DFT results

## Y4Co4InGa (space group C2), non-spin-polarized
DFT-HSE06 results
calculated band gap E_g: 0.00 eV

## Ru2Co5Ni3 (space group P3m1)
WC results
DOS within ~0.2 eV of E_F: 1.182 states/eV per atom
spin polarisation near the Fermi level: -37.35 %
max. atomic spin moment m_s: 1.745 Bohr magnetons

## C5H8N4O4 (space group Cc), at 4 GPa
r2SCAN+D4 results
hole conductivity effective mass (directional harmonic mean): 2.536 mₑ

## alpha′-Ag3In, uniaxial [110] strain of -1.2%
SevenNet-l3i5 (machine-learned potential) results
strain energy: 0.217 meV/atom
longitudinal stress in uniaxial tension (+) or compression (−): -0.317 GPa

## Cs2CrBr6 (space group Fm-3m), uniaxial [110] strain of +3%
TPSS results
DOS within ~0.2 eV of E_F: 1.555 states/eV per atom
spin polarisation near the Fermi level: 52.05 %
max. atomic spin moment m_s: 2.652 Bohr magnetons

## UCu2Si2 (space group P4/nmm)
DFT-HSE06 results
magnetic moment per atom: 0.43 Bohr magnetons per atom
lab value: UCu2Si2 (I4/mmm): saturation moment per atom 0.31 μB (single crystal, 4.2 K, magnetisation)

## K2MgCl2I2 (space group I4/mmm), at 1.5 GPa
LMBJ results
calculated lowest direct band-gap energy E_dir: 5.193 eV

## ThBi (space group R-3m), uniaxial [0001] strain of -1%
DFT-PBEsol results
atomic volume: 29.9 A^3/atom

## carbon disulfide (CS2) (space group Cmce), +4.5% biaxial strain parallel to (010)
rVV10 results
strain energy: 2.764 meV/atom
mean in-plane stress σ_∥ (positive = tensile): 0.386 GPa

## LaGaAsBi (space group C222_1), at 0.5 GPa
v2-sregTM results
DOS within ~0.2 eV of E_F: 0.077 states/eV per atom

## Sn5S2SeTe2 (space group R-3m), +0.8% biaxial strain parallel to (0001)
DFT-PBEsol results
atomic volume: 27.2 A^3/atom

## CoIn2S4 (space group I-4)
vdW-DF2 results
hole conductivity effective mass (directional harmonic mean): 1.081 mₑ
max. atomic spin moment m_s: 2.185 Bohr magnetons